Simulation summary

Zr5SiN8 [I-4]; LDA (remark: without LO-TO splitting); highest Γ-point phonon frequency: 781 1/cm
CuRu3Al2 [P-3m1], on the lattice of NbRu3Al2; r²SCAN; mean density of states in a window of roughly ±0.2 eV centred on E_F: 1.178 states/eV per atom
Pb2NI [No. 166]; GGA-PBE; atomic volume: 26.7 Å3/atom
Ga3AlO6 [Cm]; HSE06@PBE; computed direct band gap: 4.199 eV [experiment: Al0.5Ga1.5O3 (alloy, monoclinic beta, C2/m): band gap = 5.15 eV (film, XPS energy loss onset)]